Calculated properties

When TiSiO₄ (P6₃mc) ((0001) biaxial strain, ε = +1%) is calculated with DFT (PBE), the cell volume per atom is 21 A^3/atom. When Sc2Ge2Se5 (P-3m1) is calculated with DFT-LDA, the cell volume per atom is 22 A^3/atom. When Co4B3 (C2/c) (at 10 GPa) is calculated with CHGNet 0.3.0 (machine-learned potential), the cell volume per atom is 8 A^3/atom. When Ga₃PAs₂ (Cm) (uniaxial [010] strain of +2%) is calculated with MACE-MPA-0 (machine-learned potential), the cell volume per atom is 23 A^3/atom. We ran DFT (PBE) on sulvanite NbCu₃S₄ (P4̄3m) and found that its cell volume per atom is 21 A^3/atom. When it is measured, the volume is 20.80 Å³/atom (294 K, diffraction). We ran DFT (PBE) on beta-quartz SiO₂ ((101̄0) biaxial strain, ε = +1.5%) and found that its cell volume per atom is 14 A^3/atom. In experiments on unstrained SiO2 (P6222), the volume is 13.23 Å³/atom (diffraction). We ran DFT (r2SCAN) on Ge₂ZrTiO₆ (I4mm) and found that its cell volume per atom is 13 A^3/atom. We ran r2SCAN+rVV10 on AlNi₂ (P3̄m1) (uniaxial [112̄0] strain of +3%) and found that its cell volume per atom is 11 A^3/atom. When Zr2SnSiO8 (I-4m2) (+2% biaxial strain in the (001) plane) is calculated with DFT (PBE), the cell volume per atom is 13 A^3/atom. When CoSe (P6₃/mmc) (uniaxial [0001] strain of -2.4%) is calculated with PET-OMat-S (machine-learned potential), the cell volume per atom is 15 A^3/atom. In experiments on unstrained CoSe (P63/mmc), the volume is 15.12 Å³/atom (diffraction). When NiPt (R-3m) is calculated with DFT (PBE), the cell volume per atom is 14 A^3/atom. We ran DFT (r2SCAN) on Al₂InP₂As (I4̄m2) and found that its cell volume per atom is 23 A^3/atom. We ran CHGNet 0.3.0 (machine-learned potential) on Sn₂RuKO₆ (P4/mmm) and found that its cell volume per atom is 13 A^3/atom. When Al2O3 (R-3) is calculated with rSCAN, the cell volume per atom is 9 A^3/atom. In the lab, Al2O3 (R-3c) shows a volume of 8.50 Å³/atom (diffraction). When cubic perovskite TiBaO₃ is calculated with DFT (r2SCAN), the cell volume per atom is 13 A^3/atom. When it is measured, the volume is 12.89 Å³/atom (diffraction). When Ga₃Sc₂AlN₆ (P3m1) is calculated with DFT (PBEsol), the cell volume per atom is 10 A^3/atom. When Sn₇Si (P3m1) ((101̄0) biaxial strain, ε = -0.75%) is calculated with GFN1-xTB (tight binding), the cell volume per atom is 32 A^3/atom. We ran MACE-MPA-0+D3(BJ) (machine-learned potential) on HgCdTe₂ (P3m1) and found that its cell volume per atom is 35 A^3/atom. We ran DFT-LDA on NiGeAs (F4̄3m) and found that its cell volume per atom is 15 A^3/atom. We ran DFT (PBEsol) on AlMg (R3̄m) and found that its cell volume per atom is 19 A^3/atom. We ran PET-OMat-S (machine-learned potential) on Mn₄MgS₆ (R3̄) ((0001) biaxial strain, ε = -3.6%) and found that its cell volume per atom is 16 A^3/atom. When GeSb₂Se₂Te₂ (I4̄m2) is calculated with PET-OMat-S (machine-learned potential), the cell volume per atom is 30 A^3/atom. When SnSi₂ (Imm2) is calculated with rev-vdW-DF2, the cell volume per atom is 25 A^3/atom. When Mo₃WSe₈ (P6̄m2) is calculated with PBE+D3(BJ), the cell volume per atom is 20 A^3/atom.